First-principles data

1. LiMoNaSe$_4$ (I-4): r2SCAN+D3(BJ) (remark: doubtful: it relaxed to a cell whose proportions differ from the given one's by over 8%) volume 29.9 Å³ per atom
2. MoSbBi (I4/mmm), +1% biaxial strain in the (001) plane: rVV10 volume 26.6 Å³ per atom
3. alpha-SSn (Pnma): r²SCAN volume 25.5 Å³ per atom; vs expt.: volume = 24.19 Å³/atom (diffraction)
4. ordered In$_{0.5}$Ga$_{0.125}$Al$_{0.375}$Sb (I-4m2): r²SCAN volume 32.1 Å³ per atom
5. Ni$_2$PdPt (P4/mmm): LDA (remark: doubtful) volume 12.4 Å³ per atom
6. ordered TaTe$_{1.5}$Se$_{0.5}$ (P-3m1): rVV10 volume 27.0 Å³ per atom
7. AlAsCdSe (R3m): PET-OMAD-S (machine-learned potential) volume 25.1 Å³ per atom
8. CrTa$_3$ (Immm): r²SCAN volume 16.4 Å³ per atom
9. Al$_2$GaZr (I4/mmm), at 20 GPa: r²SCAN volume 15.2 Å³ per atom
10. AlBNP (P3m1), at 10 GPa: r2SCAN-L volume 10.9 Å³ per atom
11. CaScAg2Pb2 (P-3m1): PBEsol volume 23.5 Å³ per atom
12. B19 AuTi (Pmma), -1% biaxial strain in the (100) plane: LDA (remark: doubtful) volume 15.6 Å³ per atom; vs expt.: unstrained AuTi (Pm-3m): volume = 17.23 Å³/atom (diffraction)